Calculated properties

WZ InP
functional: PET-MAD-S 1.6 (machine-learned potential)
volume: 26 Å³ per atom
lab value: InP (F-43m): volume 25.27 Å³/atom (diffraction)

In2GaAlSe6 (R3)
functional: MACE-MPA-0 (machine-learned potential)
lowest optical phonon at the zone centre (negative if imaginary): 38.87 cm⁻¹

Pt
functional: PBE
density: 20.76 g/cm³
mean distance to the nearest neighbour: 2.805 Å
lattice constant a: 3.967 Å
mean distance from the Pt site to its 12 nearest neighbours: 2.805 Å
lab value: density 21.45 g/cm³ (native platinum), a = 3.92 Å (fcc)

RuCoSi4 (R-3m), at 5 GPa
functional: PBEsol
lattice constant a: 3.709 Å
lattice constant c: 20.05 Å
density: 5.679 g/cm³
mean distance to the nearest neighbour: 2.283 Å
shortest distance from Si to its first shell of neighbours: 2.232 Å
longest distance from Si to its first shell of neighbours: 2.704 Å

cubic SnBaO<sub>3</sub> (Pm-3m)
functional: PBE
lattice constant a: 4.181 Å
density: 6.907 g/cm³
mean distance to the nearest neighbour: 2.264 Å
lab value: a = 4.1 Å (perovskite), density 7.24 g/cm³ (cubic, 298 K)

monoclinic ordered In<sub>0.125</sub>Ga<sub>0.5</sub>Al<sub>0.375</sub>N (Cm)
functional: SevenNet-0 (machine-learned potential)
energy of formation: -0.8 eV per atom

WMoS2Se2 (P-6m2), -3% biaxial strain in the (0001) plane
functional: PBE+D3(BJ)
energy relative to the unstrained cell: 29.33 meV/atom
mean in-plane stress, positive in tension: -8.771 GPa

Au
functional: PBE
elastic constant C44: 26.46 GPa
Poisson's ratio (Hill average): 0.437
longitudinal speed of sound in a polycrystal: 3.009 km/s
transverse speed of sound in a polycrystal: 1.008 km/s
elastic Debye temperature: 130.4 K
lab value: C44 42 GPa (cubic, single crystal, 296.5 K), Poisson's ratio 0.41 (293 K), longitudinal speed of sound 3240 m/s, or 3.24 km/s (293 K, hard drawn), transverse speed of sound 1200 m/s (293 K, hard drawn), Debye temperature 165 K (fcc, 0 K, calorimetric)

tetragonal ScGdSi<sub>4</sub> (I-4m2)
functional: LDA
density of states within about 0.2 eV of the Fermi level: 0.446 states/eV per atom
spin polarisation near the Fermi level: -21.00 %
largest spin moment on one atom: 6.837 μB

monoclinic SnZnF<sub>6</sub> (Pm), -1% biaxial strain in the (100) plane
functional: PBE+D3(BJ)
energy relative to the unstrained cell: 0.779 meV/atom
mean in-plane stress, positive in tension: -0.945 GPa

cubic ZnSe (Fm-3m)
functional: PET-MAD-S 1.6 (machine-learned potential)
volume: 19 Å³ per atom
lab value: ZnSe (F-43m): volume 22.55 Å³/atom (diffraction)

rhombohedral ordered Cs<sub>0.5</sub>K<sub>0.5</sub>Cl (R-3m), at 2 GPa
functional: PBEsol
lattice constant a: 4.460 Å
lattice constant c: 22.44 Å
density: 3.130 g/cm³
mean distance to the nearest neighbour: 3.124 Å

trigonal ordered KSnAs<sub>0.5</sub>Sb<sub>0.5</sub> (P3m1), +2% uniaxial strain along [1-100]
functional: PW91
calculated smallest direct gap: 0.429 eV

cubic Al<sub>2</sub>NiLi (Fm-3m), on the lattice of LiIrAl2
functional: PBE
net moment: 0.0 μB per atom

CuCd4As3 (P-6m2), at 2 GPa
functional: PBEsol
change in volume: -3.635 %

tetragonal PdCo<sub>2</sub>Fe (P4mm)
functional: LDA (VWN)
net moment: 1.6 μB per atom

orthorhombic ordered IrGe<sub>0.5</sub>Si<sub>0.5</sub> (Pmn2<sub>1</sub>)
functional: PET-OMat-S (machine-learned potential)
lowest optical phonon at the zone centre (negative if imaginary): 81.05 cm⁻¹

trigonal Mg<sub>6</sub>S<sub>4</sub>SeTe (P3m1)
functional: r²SCAN
remark: doubtful: it includes the strain energy of another functional's geometry
energy of formation: -1.5 eV per atom

wurtzite InAs (P63mc), +2.25% shear strain between [1-100] and [11-20]
functional: GFN1-xTB (tight binding)
energy relative to the unstrained cell: 0.651 meV/atom
shear stress: 0.323 GPa

trigonal GaIn<sub>2</sub>P<sub>3</sub> (P3m1)
functional: PBEsol
lattice constant a: 4.053 Å
lattice constant c: 9.962 Å
density: 4.598 g/cm³
mean distance to the nearest neighbour: 2.447 Å
shortest distance from P to its first shell of neighbours: 2.352 Å
longest distance from P to its first shell of neighbours: 2.547 Å

L10 PdFe, at 2.5 GPa
functional: r²SCAN
volume: 14 Å³ per atom

Hf3TaSe7Te (P3m1), -3% uniaxial strain along [0001]
functional: rVV10
mean transverse strain: 0.431 %

monoclinic Sn<sub>3</sub>Sb<sub>2</sub>Te<sub>6</sub> (C2/m)
functional: PBE
remark: doubtful: it includes the strain energy of another functional's geometry
energy of formation: -0.1 eV per atom

monoclinic Bi<sub>5</sub>Zr<sub>4</sub>P<sub>3</sub> (Pm)
functional: LDA
volume: 23 Å³ per atom

W2MoS6 (P3m1), +1.5% biaxial strain in the (0001) plane
functional: rVV10
volume: 19 Å³ per atom

trigonal Mn<sub>3</sub>CoTe<sub>4</sub> (P-3m1)
functional: PET-OMat-S (machine-learned potential)
remark: not the ground state
lowest optical phonon at the zone centre (negative if imaginary): 60.68 cm⁻¹

Ag2CuSn (Pmm2)
functional: PW91
volume: 18 Å³ per atom

hexagonal CuTi (P-6m2)
functional: PBE
lowest optical phonon at the zone centre (negative if imaginary): 115.2 cm⁻¹

tetragonal NiCoSi<sub>4</sub> (P4/mmm)
functional: PBE
density of states within about 0.4 eV of the Fermi level: 0.201 states/eV per atom
energy relative to the R-3m order: -3.404 meV/atom

rhombohedral ordered Hf<sub>0.6</sub>Zr<sub>0.4</sub>N (R-3m)
functional: vdW-DF-C09
volume: 12 Å³ per atom

fcc Fe
functional: PBEsol
remark: not the ground state; doubtful
volume: 10 Å³ per atom
lab value: volume 11.89 Å³/atom (diffraction)

trigonal Zn<sub>3</sub>BeS<sub>4</sub> (P3m1), -2% biaxial strain in the (11-20) plane
functional: PBEsol
volume: 18 Å³ per atom